{"compound": "orthorhombic CrAg2O4", "method": "r2SCAN+D4", "ΔH_f [eV per atom]": -1.2, "expt.": "formation enthalpy = -731.5 kJ/mol (298 K, Barin's thermochemical tables)"}
{"compound": "rock-salt AgCl", "space_group": "Fm-3m", "method": "DFT (PBE)", "ΔH_f [eV per atom]": -0.5, "expt.": "formation enthalpy = -127 kJ/mol (cubic, 298 K)"}
{"compound": "Zn3In2S6", "space_group": "P3m1", "method": "DFT-LDA", "ΔH_f [eV per atom]": -0.7}
{"compound": "FeGa3", "space_group": "P42/mnm", "method": "r2SCAN+D4", "ΔH_f [eV per atom]": -0.1, "expt.": "formation enthalpy = -0.257 eV/atom (powder, 298 K, direct synthesis calorimetry)"}
{"compound": "W-Al compound WAl4", "space_group": "#8", "method": "revTPSS", "ΔH_f [eV per atom]": -0.1}
{"compound": "Ta-Pt compound TaPt3", "space_group": "#11", "system": "on the r2SCAN structure", "method": "RPA", "ΔH_f [eV per atom]": -0.8}
{"compound": "AlB2-type LuB2", "method": "vdW-DF2", "ΔH_f [eV per atom]": -0.5}
{"compound": "InSb2Se4Br", "space_group": "#12", "method": "BLYP", "remark": "it relaxed far from the starting structure", "ΔH_f [eV per atom]": -0.4}
{"compound": "OsO4 (osmium oxide)", "space_group": "#15", "method": "PBE0", "ΔH_f [eV per atom]": -0.8, "expt.": "formation enthalpy = -94.2 kcal/mol, or -0.817 eV/atom (yellow, 298 K)"}
{"compound": "CoGa2O4", "space_group": "Imma", "method": "optB86b-vdW", "ΔH_f [eV per atom]": -1.6}
{"compound": "D023 Al3Hf", "space_group": "#139", "method": "PBE0", "ΔH_f [eV per atom]": -0.5, "expt.": "formation enthalpy = -148 kJ/mol (give or take 0.021, at 300 K, by direct drop calorimetry)"}
{"compound": "Ruddlesden-Popper Sr2TiO4", "space_group": "I4/mmm", "method": "HSE06 hybrid DFT", "ΔH_f [eV per atom]": -3.2, "expt.": "formation enthalpy = -2288 kJ/mol (298 K, Kubaschewski's thermochemical tables)"}
{"compound": "pyrochlore Ta2Sn2O7", "method": "B3LYP", "ΔH_f [eV per atom]": -2.4}
{"compound": "Cu2O(SO4)", "space_group": "C2/m", "method": "r2SCAN0", "ΔH_f [eV per atom]": -1.3, "expt.": "formation enthalpy = -223.8 kcal/mol (single crystal, 298 K)"}
{"compound": "SnP2S6", "space_group": "R3", "method": "optB88-vdW", "ΔH_f [eV per atom]": -0.3}
{"compound": "MgB4", "space_group": "Pnma", "method": "revPBE+D3", "ΔH_f [eV per atom]": -0.2, "expt.": "formation enthalpy = -25.1 kcal/mol (298 K, high-temperature equilibrium)"}
{"compound": "CeNiC2 (cerium nickel carbide)", "space_group": "#38", "method": "r2SCAN+rVV10", "ΔH_f [eV per atom]": -0.3}
{"compound": "La-Rh compound LaRh", "space_group": "#63", "method": "optB86b-vdW", "ΔH_f [eV per atom]": -0.7, "expt.": "formation enthalpy = -113 kJ/mol (298 K, high temperature calorimetry)"}
{"compound": "TiOBr", "space_group": "#59", "method": "revTPSS", "remark": "it relaxed far from the starting structure", "ΔH_f [eV per atom]": -2.2}
{"compound": "BaV2O8Se", "space_group": "#62", "method": "BLYP", "ΔH_f [eV per atom]": -2.2}
{"compound": "Tl2S (thallium sulfide)", "space_group": "#146", "method": "vdW-DF-cx", "ΔH_f [eV per atom]": -0.3, "expt.": "Tl2S (R-3): formation enthalpy = -22.7 kcal/mol (298 K)"}
{"compound": "Cr5B3 (chromium boride)", "space_group": "#140", "method": "B3LYP", "ΔH_f [eV per atom]": 0.1, "expt.": "formation enthalpy = -248.9 kJ/mol (tetragonal, 298 K)"}
{"compound": "Cr23C6 (chromium carbide)", "space_group": "#225", "method": "DFT-LDA", "ΔH_f [eV per atom]": -0.1, "expt.": "formation enthalpy = -87.2 kcal/mol (298 K)"}
{"compound": "B2 GaNi", "space_group": "#221", "method": "BEEF-vdW", "ΔH_f [eV per atom]": -0.3, "expt.": "formation enthalpy = -89.81 kJ/mol (powder, 298 K, direct synthesis calorimetry)"}